Simulation summary

Formula & Space group & System & Theory & Remark & Result & observed \\
\hline
MnFeAs & P-62m & - & r2SCAN & doubtful & density of states within about 0.2 eV of the Fermi level 0.378 states/eV per atom; spin polarisation near the Fermi level 40.82 % & - \\
MgZn2O3 & P3m1 & -0.75% (0001) biaxial strain & PET-MAD-S 1.6 (machine-learned potential) & - & volume 12 Å³/atom & - \\
Cr5BSi3 & P63/mcm & - & PBE & - & largest spin moment on one atom 0.750 μB & - \\
ordered In0.4Ga0.6N & R3m & +2% (0001) biaxial strain & PBEsol & - & theoretical smallest direct gap 0.186 eV & In0.4Ga0.6N (alloy, P63mc): band gap 2.05 eV (film, optical transmission) \\
LaMgGa & P-6m2 & - & PBE & - & volume 26 Å³/atom & LaMgGa (P-62m): volume 25.56 Å³/atom (diffraction) \\
IrCu5 & C2/m & - & r2SCAN & - & density of states within about 0.2 eV of the Fermi level 0.533 states/eV per atom & - \\
wurtzite BeO & P63mc & +0.8% uniaxial strain along [0001] & PBEsol+D3(BJ) & - & volume 7 Å³/atom & unstrained BeO (P63mc): volume 6.90 Å³/atom (diffraction) \\
ordered AlTe0.5Se0.25S0.25 & - & freestanding sheet & HSE06 & doubtful: differences from other cells or methods may come from unequal k-meshes, smearings or other settings & theoretical band gap 2.4 eV & - \\
TaNbO5 & Pm & uniaxial strain ∥ [001]: -1.5% & PBE & doubtful & mean electron mass 0.69 m_e & - \\
Co3Sb4O6F6 & I-43m & - & r2SCAN & - & net moment 0.2 μB/atom & - \\
V2RuFe & P4/mmm & -1.6% (100) biaxial strain & RPBE & - & volume 13 Å³/atom & - \\
KNbSe2 & P6_3/mmc & -1% (0001) biaxial strain & PBE & without LO-TO splitting & top optical phonon 301 cm-1 & - \\
AgCuAl3 & P3m1 & ε_biax = -2.4% in the (0001) plane, all other strains zero & PBEsol & - & theoretical band gap 0.0 eV & - \\
CoFe & P-6m2 & +4.5% shear strain between [0001] and [11-20] & PBE & not the ground state & net moment 2.0 μB/atom & unstrained CoFe (CuZn type, Pm-3m): saturation moment per atom 2.35 μB (0 K, ordered state) \\
MoRe & R-3m & - & PW91 & doubtful: it includes the strain energy of another functional's geometry & energy of formation 0.2 eV/atom & - \\
ordered TiVSi1.5Ge0.5 & Pmm2 & under uniaxial strain of +3% in the [001] direction, other dimensions fixed & PBEsol & - & density of states within about 0.2 eV of the Fermi level 0.689 states/eV per atom; energy relative to the unstrained cell 10.13 meV/atom; uniaxial stress, positive in tension 7.433 GPa & - \\
T′-La2CuO4 & I4/mmm & +1.2% uniaxial strain along [110] & PBEsol & doubtful & density of states within about 0.2 eV of the Fermi level 0.126 states/eV per atom; uniaxial stress, positive in tension 3.018 GPa & - \\
ordered Cd0.5Zn0.5In2O4 & F-43m & uniaxial strain ∥ [001]: +1.5% & r2SCAN & - & volume 13 Å³/atom & - \\
BaPbAl4Te8 & P422 & +1.5% (001) biaxial strain & vdW-DF-cx & - & theoretical smallest direct gap 1.830 eV & - \\
HfSiO4 & F-43m & - & PBE & - & lattice constant a 8.263 Å; density 3.185 g/cm³; mean distance to the nearest neighbour 1.685 Å & HfSiO4 (tetragonal, I41/amd): density 7 g/cm³ (298 K) \\
WCr3O12 & Pm & +1.2% (001) biaxial strain & rev-vdW-DF2 & - & energy relative to the unstrained cell 0.893 meV/atom; mean in-plane stress, positive in tension 1.150 GPa & - \\
ordered W0.375Mo0.625N & P-3m1 & - & PET-OMat-S (machine-learned potential) & without LO-TO splitting & top optical phonon 617 cm-1 & - \\
tetragonal perovskite KNbO3 & - & uniaxial strain ∥ [100]: +1% & PBEsol & - & volume 13 Å³/atom & unstrained KNbO3 (P4mm): volume 12.98 Å³/atom (diffraction) \\
VWC2 & Pmm2 & -1.5% (001) biaxial strain & r2SCAN & - & volume 10 Å³/atom & - \\